Formula & Symmetry & System & experimental value & Theory & Remark & Energy of formation [eV per atom] \\
\hline
Nb1 Pd1 & P4/nmm, no. 129 & - & - & PET-MAD-S 1.6 (machine-learned potential) & - & -0.34 \\
ordered InP0.5As0.25Sb0.25 & I-4, no. 82 & - & - & DFT-LDA & doubtful: it includes the strain energy of another functional's geometry & -0.17 \\
ordered NbAs0.5P0.5 & Cm, no. 8 & - & - & DFT (PBEsol) & - & -0.93 \\
Ga1 La1 Se1 Te1 & Pm, no. 6 & 2 + 2 superlattice & - & MS-PBEl & doubtful: it includes the strain energy of another functional's geometry & -1.22 \\
Al3 Sb1 Te2 & I4/mmm, no. 139 & - & - & r2SCAN meta-GGA & - & -0.16 \\
ordered PtTe0.5Se0.5S & P3m1, no. 156 & 2 + 2 superlattice & - & rev-vdW-DF2 & - & -0.39 \\
δ-AuSn & - & - & formation enthalpy = -30.1 kJ/mol (NiAs type, 298 K) & PET-OMAD-S (machine-learned potential) & - & -0.20 \\
NbFeNi2 & P4/mmm & - & - & OFR2 & doubtful: it includes the strain energy of another functional's geometry & -0.17 \\
Hf2CoNi & Amm2 & - & - & RPA@r2SCAN & - & -0.39 \\
In1 Pt1 Ti1 & P6_3/mmc, no. 194 & - & - & DFT (PBEsol) & - & -0.60 \\
Ag1 In1 Se2 & R-3m, no. 166 & - & Ag1 In1 Se2 (I-42d): formation enthalpy = -241.8 kJ/mol & r2SCAN meta-GGA & - & -0.47 \\
HfTaS2Se2 & Cm & - & - & DFT-LDA & doubtful: it includes the strain energy of another functional's geometry & -1.22 \\
As1 Bi1 In1 P1 & R3m, no. 160 & 2 + 2 superlattice & - & DFT (PBEsol) & - & 0.08 \\
Ti4WRu3 & P4/mmm & - & - & OFR2 & - & -0.58 \\
As4 La1 Sc3 & Cmmm, no. 65 & - & - & DFT (PBEsol) & - & -1.38 \\
B2 C1 La2 N1 Rh2 & P4mm, no. 99 & 1 + 1 superlattice & - & HSE06 hybrid DFT & doubtful: it includes the strain energy of another functional's geometry & -0.92 \\
ordered ScTa0.5Nb0.5N2 & P3m1, no. 156 & 3 + 3 superlattice & - & DFT (PBEsol) & - & -1.74 \\
Ca1 Ce3 S2 Se2 & Cmmm, no. 65 & 1 + 1 superlattice & - & TM & doubtful: it includes the strain energy of another functional's geometry & -1.99 \\
Cu3 In1 & I4/mmm, no. 139 & - & - & r2SCAN+D3(BJ) & doubtful: it includes the strain energy of another functional's geometry & 0.01 \\
T-YTaO4 & I4_1/a, no. 88 & - & YTaO4 (M' monoclinic, P2/c): formation enthalpy = -2067 kJ/mol (powder, 298 K, oxide melt solution calorimetry with literature oxide enthalpies) & DFT-LDA & doubtful: it includes the strain energy of another functional's geometry & -3.74 \\
Mn1 Se1 Te1 & - & free-standing 2D crystal & - & PET-OMat-S (machine-learned potential) & doubtful: it includes the strain energy of another functional's geometry & -0.36 \\
B2 HfRh & - & - & formation enthalpy = -192 kJ/mol (give or take 0.023) & DFT (PBEsol) & - & -0.83 \\
CoNiCuSn & Amm2 & 1 + 1 superlattice & - & PET-OMat-S (machine-learned potential) & - & 0.00 \\
Mn2 Si1 V1 & F-43m, no. 216 & - & - & SevenNet-0 (machine-learned potential) & - & -0.38 \\